DFT results

We ran r²SCAN on YCu2GeP (space group I4mm) and found that its formation energy is -0.6 eV/atom.

When C2N2 (space group Pbca) (at 1 GPa) is calculated with r2SCAN+D3(BJ), the volume is 15 Å³/atom.

When hafnium germanate (HfGeO₄) (space group #8) is calculated with LAK, the mean electron effective mass is 0.49 m_e.

We ran r2SCAN+D3(BJ)-ATM on BiAuTe (space group #15) (+2.4% (001) biaxial strain, out-of-plane dimension fixed) and found that its theoretical smallest direct gap is 0.585 eV.

We ran r2SCANh on Bi₄As₂Se₃ (space group #164) (uniaxial strain ∥ [11̄00]: -0.75%) and found that its theoretical smallest direct gap is 0.943 eV.

When Li₂GeSe₃ (space group #8) is calculated with MACE-MPA-0 (machine-learned potential), the shear modulus (Hill average) is 8.60 GPa, the Young's modulus (Hill average) is 22.60 GPa, the Poisson's ratio (Hill average) is 0.314, the longitudinal speed of sound in a polycrystal is 2.956 km/s, the transverse speed of sound in a polycrystal is 1.540 km/s and the elastic Debye temperature is 176.2 K.

We ran GGA-PBEsol on Mn₂CaP₂ (space group #139) (↑↓↑↓ spin stacking of (001) planes) and found that its density of states within about 0.4 eV of the Fermi level is 0.816 states/eV per atom, its largest spin moment on one atom is 0.991 μB and its energy relative to the ferromagnetic start is 9.99 meV per Mn atom. In the lab, Mn2CaP2 (P-3m1) shows an ordered moment of 4.2 μB (for Mn, give or take 0.5, at a low temperature, by neutron diffraction, on a single crystal).

We ran LDA on In₂Cu₅ (space group #66) and found that its density of states within about 0.4 eV of the Fermi level is 0.316 states/eV per atom.

We ran PET-OMat-S (machine-learned potential) on ZnPdO₂ (space group #166) and found that its elastic constant C44 is 43.32 GPa, its Poisson's ratio (Hill average) is 0.332, its longitudinal speed of sound in a polycrystal is 5.331 km/s, its transverse speed of sound in a polycrystal is 2.674 km/s and its elastic Debye temperature is 390.4 K.

We ran GGA-PBEsol on Ni₃Pt₂Co₂ (space group #160) and found that its density of states within about 0.2 eV of the Fermi level is 1.262 states/eV per atom, its spin polarisation near the Fermi level is -71.50 % and its largest spin moment on one atom is 1.796 μB.

When ZnAgCr₄Se₈ (space group #216) is calculated with GGA-PBEsol, the net magnetic moment is 0.8 μB/atom.

When La4Zn2In (space group R-3m) is calculated with GGA-PBEsol, the elastic constant C33 is 86.96 GPa, the elastic constant C44 is 8.94 GPa, the Poisson's ratio (Hill average) is 0.417, the longitudinal speed of sound in a polycrystal is 2.730 km/s, the transverse speed of sound in a polycrystal is 1.028 km/s and the elastic Debye temperature is 114.1 K.

When GaPd₅Zr (space group #123) is calculated with HSE, the formation energy is -0.9 eV/atom.

We ran MS-B86bl on antimony(III) oxide (Sb₂O₃) (space group #186) and found that its volume is 14 Å³/atom. Experimentally, Sb2O3 (Fd-3m) has a volume of 17.17 Å³/atom (diffraction).

We ran SevenNet-0+D3(BJ) (machine-learned potential) on C₄H₆N₂S₂Sn (space group #59) and found that its formation energy is -0.1 eV/atom.

We ran HSE06+D3 on CSe2 (space group Cmce) (at 0.5 GPa) and found that its theoretical band gap is 2.9 eV.

When Au2Sn (space group Fm-3m) is calculated with GGA-PBEsol, the density of states within about 0.2 eV of the Fermi level is 0.363 states/eV per atom, the mean Fermi velocity is 11.99 10⁵ m/s, the elastic constant C11 is 95.57 GPa, the elastic constant C12 is 100.2 GPa and the elastic constant C44 is 1.05 GPa.

When CrRh2Se4 (space group C2/m) (spins parallel) is calculated with GGA-PBEsol, the net magnetic moment is 0.4 μB/atom.

We ran GGA-PBEsol on LaLiS₂ (space group #166) and found that its density is 3.932 g/cm³, its mean distance to the nearest neighbour is 2.801 Å, its lattice constant a is 4.117 Å, its lattice constant c is 18.12 Å and its mean distance from the S site to its 6 nearest neighbours is 2.817 Å.

When ZnCu₂Mn (space group #123) (-1.5% (001) biaxial strain, out-of-plane dimension fixed) is calculated with GGA-PBEsol, the net magnetic moment is 0.0 μB/atom.

When InPd₂Zn (space group #123) is calculated with PET-OMat-S (machine-learned potential), the formation energy is -0.5 eV/atom.

We ran GGA-PBEsol on CdPb₂S₃ (space group #139) (biaxially strained by +0.5% in the (110) plane) and found that its volume is 24 Å³/atom.

We ran HSE on ZnSe (space group P42/mnm) (+1.5% biaxial strain in the (100) plane, other dimensions held) and found that its mean distance to the nearest neighbour is 2.475 Å, its shortest distance from Zn to its first shell of neighbours is 2.475 Å and its longest distance from Zn to its first shell of neighbours is 2.529 Å.

When double perovskite strontium copper tungstate (biaxially strained by -0.75% in the (100) plane) is calculated with r²SCAN, the density of states within about 0.2 eV of the Fermi level is 0.292 states/eV per atom, the energy relative to the unstrained cell is 1.252 meV/atom and the mean in-plane stress, positive in tension is -1.879 GPa.

When ReFe2Si3 (space group Cmmm) is calculated with LDA, the volume is 14 Å³/atom.

We ran PET-OMat-S (machine-learned potential) on Ti₆TeS (space group #6) and found that its transverse speed of sound in a polycrystal is 2.825 km/s and its elastic Debye temperature is 367.6 K.

We ran GGA-PBEsol on Al₅GaInN₇ (space group #160) and found that its mean electron effective mass is 0.31 m_e.

We ran GGA-PBEsol on Au₈Fe₃ (space group #12) and found that its volume is 16 Å³/atom.

We ran rVV10 on GeSeTe (space group #71) and found that its bulk modulus is 29 GPa.

When selenium disulfide (SeS₂) (space group #166) is calculated with DD-RSH-CAM, the theoretical band gap is 0.9 eV.

When Al₃Ru₄Nb (space group #65) is calculated with HSE (remark: doubtful: it includes the strain energy of another functional's geometry), the energy relative to the P4/mmm order is 4.553 meV/atom.

We ran BEEF-vdW on InRuNbSc (space group #99) (remark: without LO-TO splitting) and found that its highest zone-center phonon frequency is 233 cm-1.